According to r2SCAN, the (11-23) surface of YZrWOs3 (P63mc) has a surface formation energy of 2.56 J/m^2. At the r2SCAN level, Nb₃Co₃CuInSn₂ (No. 44) shows a computed Eg of 0.50 eV. According to r2SCAN, a (331)-oriented surface of zirconium aluminum silicide (Zr₃AlSi₅) (No. 63) has a surface formation energy of 1.72 J/m^2. According to r2SCAN, Ta₇B₂C₆ (No. 71) has a formation enthalpy of -0.42 eV per atom. At the r2SCAN level, intermetallic LaIrGa (No. 62) shows a modulus of rigidity of 20 GPa and a Young's modulus of 57 GPa. At the r2SCAN level, a (110)-oriented surface of intermetallic NbPd₂ (No. 139) shows a surface formation energy of 1.85 J/m^2. According to r²SCAN+rVV10, SiSe2 (P21/c) has an atomic volume of 26.6 Å³ per atom. When SiSe2 (Ibam) is measured, the volume is 28.25 Å³/atom (diffraction). According to r2SCAN, SrCa(O₂)₂ (No. 123) has a magnetic moment per atom of 0.00 μB per atom. At the r²SCAN+rVV10 level, Rb2Nb25Sb6Te4I2 (P-4m2) shows a magnetic moment per atom of 0.00 μB per atom. According to r²SCAN+rVV10, intermetallic KRhGa₂ (No. 129) has a crystal density of 4.38 g/cm³, an energy relative to competing phases of 201 meV per atom, an E_coh of 3.47 eV per atom and a N(EF) of 0.38 per eV per atom. At the r2SCAN level, intermetallic ZrNbGa₄ (No. 26) shows a formation enthalpy of -0.49 eV per atom. According to r2SCAN, cesium scandium carbide (CsSc₂₂C₁₇) (No. 2) has an atomic volume of 15.7 Å³ per atom. At the r²SCAN+rVV10 level, GaAsO₃ (No. 148) shows a computed Eg of 4.08 eV. At the r2SCAN level, indium vanadium oxide (InVO₂) (No. 12) shows an elongation of the equilibrium crystal shape of 1.13, a flatness of the Wulff construction of 1.53, a Wulff area ratio A_{hkl}/A_total for the dominant form of 27 %, a ⟨γ⟩_Wulff of 0.66 J/m^2, an energy of formation for a particle 5 nanometres in size of -1.923 eV per atom and an equilibrium morphology sphericity of 0.89. According to r2SCAN, LiAlSi₃O₈ (No. 2) has a crystal density of 2.68 g/cm³, an energy relative to competing phases of 19 meV per atom and an E_coh of 6.24 eV per atom. When LiAlSi3O8 (phase not stated) is measured, the density is 2.41 g/cm³. According to r²SCAN+rVV10, Li₂BeMo₂Si₃N₈ (No. 194) has a modulus of rigidity of 142 GPa and a Young's modulus of 344 GPa. According to r²SCANh, AuTi15O32 (C2/m) (remark: the magnetic order is undecided) has a maximum magnetic moment on an individual atom of 0.37 μ_B and a μ_0M_s of 0.02 T. At the r²SCAN+rVV10 level, a (001)-oriented surface of lithium strontium arsenide (LiSrAs) (No. 62) shows a surface formation energy of 0.86 J/m^2. According to r²SCAN+rVV10, the (110) surface of Sb11S18 (P1) has a surface formation energy of 0.30 J/m^2. At the r2SCAN level, a (100)-oriented surface of Hf₂Ta₄Rh₅Ir₂Sb₇ (No. 1) (remark: may be polar) shows a surface formation energy of 1.70 J/m^2. At the r²SCAN+rVV10 level, PbSn3Nb4O12F4 (P-1) shows an exfoliation energy of 34.9 meV/Å^2 and a non-dispersion part of the exfoliation energy of 18.3 meV/Å^2. According to r2SCAN, Hf₂Ta₂C₃N (No. 123) has a magnetic moment per atom of 0.00 μB per atom. At the r2SCAN level, a (010)-oriented surface of BaSrBiTaO₆ (No. 7) shows a VBM depth below vacuum of 4.79 eV. At the r2SCAN level, magnesium cadmium hafnium oxide (Mg₅Cd₃Hf₄O₁₆) (No. 5) shows an atomic volume of 12.5 Å³ per atom.